Task: estimate the SevenNet-l3i5 (machine-learned potential) result for Ba4SO3 in Cmce.
Answer: shear modulus (Hill average) 20.88 GPa, Young's modulus (Hill average) 55.07 GPa, highest zone-centre vibration of the computed cell 349.3 cm⁻¹, energy of mixing from BaO and BaS in the P63/mmc structure 97.45 meV/atom, Poisson's ratio (Hill average) 0.319 and longitudinal speed of sound in a polycrystal 3.857 km/s

Q: What does PBE0-1/3 give for MnLiNaI4 in I-4?
A: The shear modulus (Hill average) is 2.50 GPa, the Young's modulus (Hill average) is 6.67 GPa, the elastic constant C11 is 9.03 GPa, the elastic constant C12 is 4.53 GPa, the elastic constant C13 is 6.00 GPa and the elastic constant C33 is 8.43 GPa.

Task: estimate the PET-MAD-S 1.6 (machine-learned potential) result for HgCd4S2Se3 in Cm.
Answer: shear modulus (Hill average) 14.72 GPa, Young's modulus (Hill average) 40.36 GPa, highest zone-centre vibration of the computed cell 276.2 cm⁻¹, energy of mixing from Cd5S2Se3 and Hg5S2Se3 in the Cm structure 2.578 meV/atom, Poisson's ratio (Hill average) 0.371 and longitudinal speed of sound in a polycrystal 3.535 km/s

Q: What does SevenNet-0 (machine-learned potential) give for IrCs4S4 in C2/m (remark: not the ground state; doubtful: it relaxed to a cell whose proportions differ from the given one's by over 8%)?
A: The shear modulus (Hill average) is 5.86 GPa, the Young's modulus (Hill average) is 15.47 GPa, the highest zone-centre vibration of the computed cell is 349.1 cm⁻¹, the Poisson's ratio (Hill average) is 0.319, the longitudinal speed of sound in a polycrystal is 2.313 km/s and the transverse speed of sound in a polycrystal is 1.192 km/s.

Q: What does PET-OMAD-S (machine-learned potential) give for SnTi6ZrSi3 in R3m?
A: The shear modulus (Hill average) is 59.38 GPa, the Young's modulus (Hill average) is 154.0 GPa, the highest zone-centre vibration of the computed cell is 378.3 cm⁻¹, the energy of mixing from ZrTi6Sn4 and ZrTi6Si4 in the R-3m structure is 2.595 meV/atom, the Poisson's ratio (Hill average) is 0.297 and the longitudinal speed of sound in a polycrystal is 6.166 km/s.

In experiments on InTe (I4/mcm), the Debye temperature is 169 K (single crystal, calorimetric, T^3 term of the specific heat).
Q: What does DFT (PBEsol) give for InTe in Pnnm?
A: The shear modulus (Hill average) is 23.36 GPa, the Young's modulus (Hill average) is 60.48 GPa, the Poisson's ratio (Hill average) is 0.295, the longitudinal speed of sound in a polycrystal is 3.402 km/s, the transverse speed of sound in a polycrystal is 1.836 km/s and the elastic Debye temperature is 198.5 K.

Q: What does PET-OMAD-S (machine-learned potential) give for GaInAl4N2As4 in Cm?
A: The shear modulus (Hill average) is 34.84 GPa, the Young's modulus (Hill average) is 91.03 GPa, the highest zone-centre vibration of the computed cell is 603.7 cm⁻¹, the Poisson's ratio (Hill average) is 0.306, the Vickers hardness (empirical estimate) is 5.261 GPa and the longitudinal speed of sound in a polycrystal is 5.259 km/s.

Task: estimate the MACE-MPA-0 (machine-learned potential) result for SnIn4Ni15 in P4/mmm.
Answer: shear modulus (Hill average) 71.75 GPa, Young's modulus (Hill average) 186.6 GPa, elastic constant C11 216.9 GPa, elastic constant C12 125.4 GPa, elastic constant C13 124.6 GPa and elastic constant C33 215.3 GPa